Task: estimate the r2SCAN meta-GGA result for AgCu (R3̄m) (+1.5% strain along the [0001] axis, no transverse cell relaxation).
Answer: computed VBM–CBM gap 0.0 eV

Q: What does WC give for lutetium orthoniobate (LuNbO₄) (I4₁/amd)?
A: The computed VBM–CBM gap is 4.0 eV.

Q: What does PBEsol+DMFT give for VWB2 (Amm2)?
A: The computed VBM–CBM gap is 0.0 eV.

Task: estimate the HSE06 hybrid DFT result for La₃Y₃PSb₅ (P1).
Answer: computed VBM–CBM gap 0.0 eV

Task: estimate the HSE06 hybrid DFT result for copper niobium selenide (Cu₃NbSe₄) (I4̄2m).
Answer: computed VBM–CBM gap 0.9 eV
As measured, Cu3NbSe4 (P-43m) has a band gap of 2.13 eV (optical).

Q: What does evGW@r2SCAN give for SrMg₃PbN₄ (P1) (Cm ordering, 46% unlike pairs) (remark: doubtful: a label or description may not fit the structure that was computed)?
A: The computed VBM–CBM gap is 1.4 eV.

Task: estimate the MGGAC result for Ca₆AlFeO₂ (Fm3̄m).
Answer: computed VBM–CBM gap 0.0 eV

Q: What does DD-RSH-CAM give for SbSe₂ (C2/m) (under biaxial strain of +1% in the (001) plane)?
A: The computed VBM–CBM gap is 1.1 eV.

Task: estimate the B3LYP+SOC result for Ba₂TiSnO₆ (Pmm2).
Answer: computed VBM–CBM gap 4.0 eV

Task: estimate the r2SCAN meta-GGA result for LaZn₂In (Fm3̄m).
Answer: computed VBM–CBM gap 0.0 eV

Task: estimate the MS2 result for K₂NaLaF₆ (I4/m) (under biaxial strain of +0.75% in the (001) plane).
Answer: computed VBM–CBM gap 6.6 eV

Q: What does HLE17 give for AlB2-type titanium diboride ([11̄00], [112̄0] shear strain component = +2.25%)?
A: The computed VBM–CBM gap is 0.0 eV.
When unstrained TiB2 (P6/mmm) is measured, the band gap is 0 eV (a metal, no gap).